compound  space group  system  measured  functional  remark  result
ordered In₀.₅Ga₀.₅As₀.₅Sb₀.₅  R3m, #160  Ga-site Be, 1/7 substitution  -  LDA  -  substitutional energy 0.41 eV
TiTaO₄ (010)  Cmmm, #65  6.7 Å slab  -  PBEsol  -  magnetization M 0.15 μB per atom
NbSnS4  P2/m  sheet, 3 layers  -  PBE+D3(BJ)  -  average nearest-neighbor distance ⟨d_NN⟩ 2.481 Å; thickness t measured between outermost atomic centres 14.21 Å; avg. interlayer spacing 5.624 Å
ZnCr₂S₄  I4₁/amd, #141  Zn-site Mg, 1/4 substitution  -  PBE  -  net spin magnetisation per cell 24 μB; largest on-site spin moment 2.905 μB
In3GaN4  Pm  -  -  PBEsol  -  formation energy -0.11 eV atom⁻¹
fcc Au (001)  -  12.4 Å slab  work function 5.47 eV (fcc, single crystal, (001) face)  rSCAN  -  work function 5.15 eV
TaSnS₄  P3̄m1, #164  neutral vacant Sn site, simulation box of 24 atoms  -  LDA  -  density of states N(E) averaged over approximately E_F ± 0.4 eV 0.657 states/eV per atom
TiAl3-type Pd3In  I4/mmm  -  a = 4.1, c = 7.476 Å  PBEsol  -  lattice parameter a 4.085 Å; unit-cell parameter c 7.495 Å; mass density 11.53 g/cm³; average nearest-neighbor distance ⟨d_NN⟩ 2.772 Å; minimum interatomic distance 2.772 Å
ScInGa₂O₆  R3, #146  -  -  PBEsol  doubtful  reciprocal of the direction-averaged inverse hole effective mass 1.803 m0
Mg5ZnO6  P31m  -  -  SevenNet-l3i5 (machine-learned potential)  -  volume per atom 12.3 A^3/atom
YSc₃AlN₅  Cm, #8  -  -  PBEsol  -  lattice parameter a 10.52 Å; length of lattice vector b 3.176 Å; unit-cell parameter c 7.781 Å; mass density 4.701 g/cm³; average nearest-neighbor distance ⟨d_NN⟩ 2.166 Å; mean nearest-neighbour (NN) distance of aluminum for a coordination number of 6 2.178 Å
RbLi₄La  P6/mmm, #191  -  -  SCAN  -  density of states N(E) averaged over approximately E_F ± 0.2 eV 0.805 states/eV per atom
ordered In₀.₅Ga₀.₅Sb (100)  Pmn2₁, #31  4.4 Å slab  -  PET-OMat-S (machine-learned potential)  -  E_surf 0.31 J m-2
cubic Laves phase YIr₂  -  -  -  vdW-DF  -  density of states N(E) averaged over approximately E_F ± 0.4 eV 0.744 states/eV per atom
Cs₃CuO  P6₃/mmc, #194  -  -  MACE-MPA-0 (machine-learned potential)  -  K_0 11 GPa
A15 V₃Sn  -  -  -  r2SCAN+rVV10  doubtful  density of states N(E) averaged over approximately E_F ± 0.4 eV 1.083 states/eV per atom
PdSeS  P212121  -  -  PBEsol  -  volume per atom 19.9 A^3/atom
Sb2SSeTe  P21/m  sheet, 2 layers  -  PBE+D3(BJ)  -  calculated minimum direct band gap 0.513 eV
delafossite LaCuO₂  -  -  -  HSE06  -  calculated bandgap energy 3.98 eV
NbRu3Al2  P-3m1  (10-10) surface, 11.3 Å film  -  PBE  -  E_surf 2.50 J m-2
ordered Sc₀.₅In₀.₂₅Ga₀.₂₅N  Cmmm, #65  -  -  PET-OMAD-S+D3(BJ) (machine-learned potential)  -  volume per atom 10.9 A^3/atom
PtCoO₂ delafossite  -  Co-site Cu, x_Cu = 25%  -  PBEsol  doubtful  net spin magnetisation per cell 1.646 μB
HfTe₂  P3̄m1, #164  nanosheet, number of layers: 4  -  PBE+D3(BJ)  -  density of states N(E) averaged over approximately E_F ± 0.2 eV 0.286 states/eV per atom
ordered Zr₀.₂₅Ti₀.₇₅Re₂  P3m1, #156  -  -  PET-OMat-S (machine-learned potential)  -  formation energy -0.26 eV atom⁻¹
PtPd₂ (001)  I4/mmm, #139  5.9 Å slab  -  PET-OMat-S (machine-learned potential)  -  E_surf 1.59 J m-2
half-Heusler TiPtGe (110)  F4̄3m, #216  6.4 Å slab  -  PET-OMAD-S (machine-learned potential)  -  E_surf 2.00 J m-2
Mg₃Zn₃Te₂Se₄  Cm, #8  -  -  AM05  -  conduction-band effective mass 0.13 m0
ordered W₀.₅Mo₀.₅Si₂ (110)  Cmme, #67  7.8 Å slab  -  WC  -  density of states N(E) averaged over approximately E_F ± 0.2 eV 0.419 states/eV per atom
γ-Ni  -  -  saturation moment per atom 0.6 μB (bulk value)  LDA (VWN)  -  magnetization M 0.62 μB per atom
V₆PtSi  Pm3̄, #200  neutral vacant Pt site, 32-atom supercell, referenced to the pure elements  -  RPBE  doubtful: it includes the strain energy of another functional's geometry  ΔE_f 4.19 eV
Mo₃ReS₈  Pmm2, #25  neutral S-on-Mo antisite (site 3 of 3), simulation box of 24 atoms  -  TPSS  -  density of states N(E) averaged over approximately E_F ± 0.4 eV 0.399 states/eV per atom
KCd₄P₃  R3̄m, #166  neutral vacant P site (4-fold site), biaxially strained by -3% in the (0001) plane, cell of 32 atoms  -  PBEsol  doubtful  net spin magnetisation per cell 0.265 μB; largest on-site spin moment 0.013 μB